First-principles data

Crystal & Space group & System & Functional & Remark & B0 [GPa] & measured \\
\hline
InN (indium mononitride) & - & - & PET-MAD-S 1.6+D3(BJ) (machine-learned potential) & - & 143 & bulk modulus = 140 GPa (wurtzite, X-ray) \\
FeCoNi & No. 156 & - & EAM (force field) & - & 156 & FeCoNi (alloy, Fm-3m): bulk modulus = 177 GPa (from single-crystal sound velocities) \\
Na3BiSe3 & P213 & - & PET-OMAD-S (machine-learned potential) & - & 22 & - \\
NbAs & I41md & - & PET-OMAD-S (machine-learned potential) & - & 155 & bulk modulus = 180 GPa (tetragonal, high-pressure XRD) \\
MgZnIn4O8 & No. 216 & - & SevenNet-0 (machine-learned potential) & - & 131 & - \\
Si3CGe2 & No. 156 & - & PET-OMat-S (machine-learned potential) & - & 89 & - \\
Ga3AgSn & No. 160 & - & PET-OMat-S (machine-learned potential) & doubtful: it relaxed to a cell whose proportions differ from the given one's by over 8% & 49 & - \\
W3Nb & No. 10 & - & PET-OMAD-S (machine-learned potential) & - & 258 & - \\
Sc2TaNbO8 & No. 3 & - & MACE-MPA-0 (machine-learned potential) & - & 162 & - \\
NiNaF3 & No. 221 & lattice fixed to that of NiHgF3 & MACE-MPA-0 (machine-learned potential) & - & 59 & - \\
Cd2WMoO8 & No. 3 & - & MACE-MPA-0 (machine-learned potential) & - & 108 & - \\
InAlAsSb & No. 156 & lattice fixed to that of InAlPSb & PET-MAD-S 1.6 (machine-learned potential) & - & 66 & - \\